* Ti5Nb [Amm2]: SevenNet-0 (machine-learned potential) (remark: doubtful) cell volume per atom 17.3 Å3/atom
* K2In2S3Te [C2], +2% biaxial strain in the (010) plane: r²SCAN cell volume per atom 32.8 Å3/atom
* Zr2Nb3CrN6 [P3m1], spin-restricted: GGA-PBEsol cell volume per atom 10.6 Å3/atom
* U2Ta [P6/mmm]: PET-OMat-S (machine-learned potential) cell volume per atom 19.5 Å3/atom
* Ru2Ni3Al3Si2 [Amm2], biaxial ε∥ = +1%, (001) plane: HSE cell volume per atom 12.1 Å3/atom
* TaSi3CGe3 [P3m1]: r²SCAN cell volume per atom 18.7 Å3/atom
* Co3RuNi4Si4 [Pm]: r²SCAN cell volume per atom 11.1 Å3/atom
* TiNbPd8 [P4/m], at 2 gigapascals: HSE cell volume per atom 14.9 Å3/atom
* TaRu [P4/mmm], biaxial ε∥ = -1%, (100) plane: TM cell volume per atom 15.5 Å3/atom [observed: unstrained TaRu (P4/mmm): volume = 15.79 Å³/atom (diffraction)]
* Ti2NiAl3 [Cmmm]: GGA-PBEsol cell volume per atom 14.5 Å3/atom
* RuCuAl3 [I4mm]: r²SCAN-L cell volume per atom 13.6 Å3/atom
* Ge3As2Sb [C2/m]: PBEsol+D3 (remark: doubtful: it relaxed to a cell whose proportions differ from the given one's by over 8%) cell volume per atom 23.9 Å3/atom
* PdCu2Al3 [P4/mmm]: MACE-MPA-0 (machine-learned potential) cell volume per atom 13.6 Å3/atom
* Au2CdSiSe4 [I-42m]: SevenNet-0 (machine-learned potential) cell volume per atom 26.3 Å3/atom
* In2Ga2Al3As7 [R3m]: r²SCAN cell volume per atom 24.4 Å3/atom
* Ba2LaNbO6 [C2/m], uniaxial strain ε = +3% along [010]: PET-MAD-S 1.6 (machine-learned potential) cell volume per atom 16.4 Å3/atom [observed: unstrained Ba2LaNbO6 (C2/m): volume = 16.10 Å³/atom (diffraction)]